Calculated properties

Within r²SCAN, Ti3VAl2N2 (P-3m1) is found to have an a of 2.953 Å, a unit cell dimension c of 26.92 Å, a ρ_calc of 4.518 g/cm3 and a mean nearest-neighbour (NN) spacing of 2.235 Å.
eta-Mn3N2 (I4/mmm) (spins ferromagnetic) was studied in HSE06, where its total magnetic moment per atom equals 2.34 μ_B/atom.
Ag3Ba2MgSn4 (P-4m2, tetragonal) was studied in WC (remark: doubtful: it includes the strain energy of another functional's geometry), where its formation energy from the elements equals -0.46 eV/atom.
W5Ag3 (Cmm2) was studied in HSE06, where its calculated VBM–CBM gap equals 0.00 eV.
AuSbZn (P6_3mc, hexagonal) was studied in HSE06, where its calculated VBM–CBM gap equals 0.00 eV.
FH (Fm-3m, cubic) (at 1.5 GPa) was studied in LDA, where its calculated direct band gap equals 3.350 eV.
In experiments on FeO3Y (Pnma), the volume is 11.19 Å³/atom (diffraction). FeO3Y (R-3c, rhombohedral) was studied in r²SCAN, where its cell volume per atom equals 11.4 Å³ per atom.
Within vdW-DF-C09, Br2ClHTl4 (P2/m, monoclinic) is found to have a K_0 of 21 GPa.
BaPbPt (P2_13, cubic) was studied in r²SCAN, where its cell volume per atom equals 32.1 Å³ per atom.
Within MS-B86bl, ordered Ta0.5Nb0.5N (P-3m1, trigonal) (+1.5% biaxial strain in the (11-20) plane) is found to have a cell volume per atom of 11.0 Å³ per atom.
Within TM, AuS (P2_1/c, monoclinic) is found to have a calculated VBM–CBM gap of 0.35 eV.
Within r²SCAN, CdMo3 (Pm-3n, cubic) is found to have a ρ_calc of 10.22 g/cm3, a mean nearest-neighbour (NN) spacing of 2.608 Å, an a of 5.066 Å and an average nearest-neighbor distance at the 12-coordinate Cd site of 2.832 Å.